Formula & Symmetry & Case & experimental value & Theory & Remark & Result \\
\hline
Bi3FeO & Pm-3m & on the lattice of Bi3GaO & - & DFT (r2SCAN) & - & total magnetic moment per atom 0.63 Bohr magnetons per atom \\
tetradymite-type Bi2Se2Te & - & - & volume = 29.43 Å³/atom (diffraction) & rVV10 & - & volume 31.9 A^3/atom \\
SiTe2 & Ibam & -0.75% biaxial strain in the (001) plane & - & DFT (LDA) & - & volume 30.5 A^3/atom \\
ScAuO2 & P63/mmc & +1% biaxial strain in the (0001) plane & - & DFT-PBEsol & - & volume 13.7 A^3/atom \\
CsMgAuS2 & Cmme & - & - & DFT-PBEsol & - & volume 26.2 A^3/atom \\
BaNi2Sn2O7 & I4/mmm & - & - & DFT (LDA) & not the ground state & total magnetic moment per atom 0.24 Bohr magnetons per atom \\
YZrIr2Al & I-4m2 & - & - & PET-OMat-S (machine-learned potential) & - & minimum optical phonon frequency ω_min at the Γ point (imaginary modes negative) 86.27 cm^-1 \\
Zr5AlC2 & P-6m2 & - & - & DFT-PBEsol & - & volume 17.6 A^3/atom \\
Mg2GeSiP4 & I-4 & - & - & DFT (r2SCAN) & - & formation energy from the elements -0.46 eV per atom \\
SrCu2Si & P63/mmc & - & - & r2SCAN+SOC & - & D(E) averaged from about 0.2 eV below to about 0.2 eV above EF 0.325 states/eV per atom \\
MgSbSe2I & C2/m & -1.6% uniaxial strain along [100] & - & HISS & - & theoretical bandgap energy 2.15 eV \\
B2 AuMg & Pm-3m & - & - & AM05+SOC & - & D(E) averaged from about 0.2 eV below to about 0.2 eV above EF 0.286 states/eV per atom; avg. Fermi velocity vF 12.94 10⁵ m/s \\
MnPt2Ni9 & P-3m1 & - & - & PET-OMat-S (machine-learned potential) & - & volume 11.9 A^3/atom \\
Al4NP2As & P-4m2 & - & - & LAK & - & volume 18.2 A^3/atom \\
SrAg & R-3m & - & - & DFT-PBEsol & - & D(E) averaged from about 0.2 eV below to about 0.2 eV above EF 0.597 states/eV per atom; avg. Fermi velocity vF 5.222 10⁵ m/s \\
Ga2S2Te & I41md & -1.5% uniaxial strain along [100] & - & DFT (r2SCAN) & - & static dielectric constant 8.4 \\
CaRu2GeAs & I4mm & +1% biaxial strain in the (100) plane & - & hybrid DFT (HSE06) & - & theoretical bandgap energy 0.00 eV \\
NiCu3Ag2 & P-3m1 & - & - & EAM (force field) & - & minimum optical phonon frequency ω_min at the Γ point (imaginary modes negative) 42.54 cm^-1 \\
PtPd6Au & Fm-3m & - & - & SevenNet-l3i5 (machine-learned potential) & - & polycrystalline longitudinal elastic wave velocity vl 4.236 km s⁻¹; transverse elastic wave velocity in the polycrystal 1.942 km s⁻¹; Debye characteristic temperature from elastic data 260.1 K \\
rock salt PbSe & - & +2.4% biaxial strain in the (110) plane & unstrained PbSe (Fm-3m): band gap = 0.27 eV (approximate) & DFT-PBEsol & doubtful: the gap is so narrow that the bands may be crossed or inverted & theoretical bandgap energy 0.07 eV \\
half-Heusler NbIrGe & - & - & - & DFT-PBEsol & doubtful & hole effective mass (harmonic mean over directions) 0.660 m_0 \\
Ge5Si2C & P3m1 & - & - & SevenNet-0 (machine-learned potential) & - & minimum optical phonon frequency ω_min at the Γ point (imaginary modes negative) 49.09 cm^-1 \\
ZrFe4Au & F-43m & -1.5% biaxial strain in the (001) plane, other dimensions held & - & DFT-PBEsol & - & minimum optical phonon frequency ω_min at the Γ point (imaginary modes negative) 130.8 cm^-1 \\
CaInAlCl4F2 & C2 & - & - & DFT (r2SCAN) & - & formation energy from the elements -2.44 eV per atom \\